MoPd$_{8}$ (I4/mmm, no. 139) / MEAM (force field) / B$_{0}$: 210 GPa
Al$_{3}$CoNi$_{2}$Ru$_{2}$ (R3m, no. 160), uniaxial strain ε = +2% along [1$\bar{1}$00] / hybrid DFT (HSE06) (remark: doubtful: the cells may be in different spin or electronic states, so their differences needn't come from the stated change) / N(E) within ~0.2 eV of E$_{F}$: 0.246 states/eV per atom / spin polarization near E$_{F}$: -2.67 % / largest local magnetic moment (spin contribution): 2.354 μ_B
lithium aluminum selenide (R3m, no. 160) / TASK / conduction-band effective mass: 0.26 m_e
CaGe$_{2}$S$_{3}$ (I4/mmm, no. 139) / hybrid DFT (HSE06) / E$_{form}$: -0.82 eV per atom
In2Al3AsP4 (R3m) / r2SCAN-L / average volume per atom: 22.9 A^3/atom
Ge$_{3}$RhRu$_{2}$Sc$_{3}$ (Amm2, no. 38) / DFT (r2SCAN) / ρ: 7.451 g/cm^3 / average nearest-neighbor distance: 2.597 Å / cell parameter a: 3.603 Å / b-axis length: 11.91 Å / c: 6.833 Å / average nearest-neighbor distance at the 12-coordinate Ru site: 2.845 Å
CuMgSe$_{4}$Zn$_{2}$ (I$\bar{4}$2m, no. 121), +2% axial strain along [100] at fixed cross-section / PBEsol+DMFT / maximum dynamically screened moment of a d shell in the paramagnetic state: 0.049 μ_B / largest instantaneous d-electron local moment: 0.414 μ_B / quasiparticle mass renormalisation: 1.018
AsGa$_{7}$P$_{2}$Sb$_{4}$ (R3m, no. 160) / DFT (r2SCAN) / computed band gap: 0.00 eV
V2Re2C3 (C2/m) / DFT (r2SCAN) / average volume per atom: 10.2 A^3/atom
STeTi (R$\bar{3}$m, no. 166) / r2SCAN+rVV10 / N(E) within ~0.2 eV of E$_{F}$: 0.388 states/eV per atom
hexagonal tantalum diboride, ε$_{biax}$ = +1.5% in the (10$\bar{1}$0) plane / MACE-MPA-0 (machine-learned potential) / average volume per atom: 9.4 A^3/atom; vs experiment: unstrained TaB2 (P6/mmm): volume = 8.98 Å³/atom (diffraction)
diiron silicide (P$\bar{3}$m1, no. 164), +1% equibiaxial strain in (0001), other strain components zero / PBEsol+DMFT / maximum dynamically screened moment of a d shell in the paramagnetic state: 2.321 μ_B / largest instantaneous d-electron local moment: 2.587 μ_B
Al$_{2}$Ca (R$\bar{3}$m, no. 166) / DFT (LDA) (remark: doubtful: it relaxed to a cell whose proportions differ from the given one's by over 8%) / B$_{0}$: 43 GPa; vs experiment: Al2Ca (Fd-3m): bulk modulus = 47 GPa
Y6Ga3O2 (I4/mmm) / DFT (PBEsol) / softest optical mode frequency at q = 0 (negative if unstable): 55.98 cm^-1
N$_{2}$PbTi$_{4}$Zn (P$\bar{6}$m2, no. 187), ε$_{biax}$ = +0.8% in the (0001) plane / DFT (PBEsol) / average volume per atom: 13.9 A^3/atom
BeSeTeZn (Pmm2, no. 25), -3% equibiaxial strain in (010), other strain components zero / DD-r2SCANH+SOC / computed minimum vertical band gap: 2.320 eV
Rb3ReO4 (Imm2), on the lattice of Cs3ReO4 / HSEsol / computed band gap: 2.89 eV
NpPt (Cmcm, no. 63) / hybrid DFT (HSE06) / magnetization M: 2.13 μB per atom
RuTa$_{7}$ (Im$\bar{3}$m, no. 229) / hybrid DFT (HSE06) / Voigt-Reuss-Hill Poisson ratio ν$_{VRH}$: 0.394 / longitudinal sound velocity v$_{l}$ (polycrystalline): 4.147 km s⁻¹ / transverse acoustic velocity v$_{T}$ in polycrystalline form: 1.735 km s⁻¹ / Debye temperature from elastic constants: 225.8 K
europium disilicide (I4$_{1}$/amd, no. 141) / DFT (PBEsol) / computed band gap: 0.00 eV
Cd4Mg3ZnS2Te6 (Cm) / DFT (r2SCAN) / computed band gap: 1.46 eV
C$_{5}$H$_{5}$N$_{3}$O (P$\bar{1}$, no. 2) / DD-r2SCANH / computed minimum vertical band gap: 5.895 eV
Al$_{4}$Co$_{5}$Cu (P4/mmm, no. 123) / DFT (PBEsol) / magnetization M: 0.07 μB per atom
Mg5Sn3 (P4/mmm), on the lattice of Cd5Sn3 / DFT (r2SCAN) / N(E) within ~0.2 eV of E$_{F}$: 0.423 states/eV per atom